CHGNet 0.3.0 (machine-learned potential) run on Hf₃N₂ (R3m), -0.8% biaxial strain in the (10-10) plane finished: atomic volume = 14.0 Å3/atom
DFT-PBE run on Ta₅Cr₃Al₂C₆ (P3m1), +1.5% biaxial strain in the (0001) plane finished: atomic volume = 12.2 Å3/atom
DFT-PBEsol run on Mg₂GeO₄ (P-3m1) (remark: doubtful: it includes the strain energy of another functional's geometry) finished: E_form = -2.33 eV atom⁻¹
r²SCAN+D3(BJ) run on BiSe (P2₁/c) finished: average DOS within approximately ±0.2 eV of the Fermi level = 0.334 states/eV per atom
SCAN run on ZrSe2 (P21/c) finished: theoretical lowest direct bandgap = 0.944 eV; vs measured: ZrSe2 (P-3m1): smallest direct gap 1.61 eV
DFT-r2SCAN run on CoRhO₃ (Cmcm) finished: total magnetic moment per atom = 0.00 μB per atom
DFT-r2SCAN run on LaHO2 (P21/m), -3% biaxial strain in the (001) plane finished: average electron effective mass = 0.60 m₀
MACE-MPA-0 (machine-learned potential) run on Ge4Se3S (Pm-3m) finished: longitudinal wave velocity of the polycrystalline aggregate = 4.541 km/s, polycrystalline shear wave velocity = 2.532 km/s, Debye temperature (elastic) = 298.9 K
DFT-PBEsol run on InGa₂Al₂Sb₅ (Imm2), -1% biaxial strain in the (100) plane finished: atomic volume = 29.6 Å3/atom
PBE+U run on MgMnFeO₄ (Pmn2₁) finished: total magnetic moment per atom = 0.00 μB per atom
DFT (LDA) run on CsMn₂P₂ (I4/mmm) finished: average DOS within approximately ±0.2 eV of the Fermi level = 0.779 states/eV per atom, spin polarization ratio near the Fermi energy = -62.08 %, largest atomic spin magnetic moment = 1.573 μ_B; vs measured: ordered moment 2.94 μB (for Mn, at 3.5 K, by neutron diffraction, on a powder)
PBE+D3(BJ) run on AlBNSb (P-6m2) finished: bulk elastic modulus = 75 GPa
DFT-PBEsol run on δ′-LiAl₃ (Pm-3m), +0.75% uniaxial strain along [111] (remark: without LO-TO splitting) finished: highest Γ-point phonon frequency = 374 cm⁻¹
SevenNet-0 (machine-learned potential) run on GaAlSb₂ (R3m) finished: E_form = -0.17 eV atom⁻¹
SCAN run on SnSi3C2Ge2 (Amm2), at 1.5 GPa finished: average DOS within approximately ±0.2 eV of the Fermi level = 0.202 states/eV per atom
DFT-PBE run on ZrSi₂O₆ (C222), +3% biaxial strain in the (001) plane finished: average electron effective mass = 0.70 m₀
DFT-PBEsol run on MgSiN2 (P-6m2) finished: atomic volume = 13.0 Å3/atom
DFT-HSE06 run on SrPbTi₂O₆ (Pmm2) finished: theoretical lowest direct bandgap = 4.244 eV
LDA (VWN) run on KYF4 (R-3m), +3% shear strain between [0001] and [1-100] finished: theoretical bandgap = 6.75 eV
PET-OMat-S (machine-learned potential) run on LuAgSe₂ (P2₁2₁2₁), -1.2% uniaxial strain along [100] finished: E_strain = 0.579 meV/atom, σ_uniaxial (tensile > 0) = -0.639 GPa
DFT-PBEsol run on VNbO5 (Pm), +1.6% biaxial strain in the (001) plane, other dimensions held finished: mean nearest-neighbour (NN) spacing = 1.818 angstrom, shortest center-to-vertex distance in the Nb coordination polyhedron = 1.882 angstrom, longest Nb–neighbour distance in the first coordination sphere = 2.134 angstrom
GFN1-xTB (tight binding) run on MoW3S8 (Imm2), -3% biaxial strain in the (010) plane, other dimensions held (remark: doubtful) finished: average electron effective mass = 0.84 m₀
DFT-r2SCAN run on Al3AsSb2 (P3m1), +1.5% biaxial strain in the (11-20) plane (remark: doubtful: it includes the strain energy of another functional's geometry) finished: E_strain = 10.54 meV/atom
Tersoff (force field) run on alpha-quartz SiO2 (P3121), +0.75% biaxial strain in the (0001) plane finished: softest optical mode frequency at q = 0 (negative if unstable) = 139.9 cm⁻¹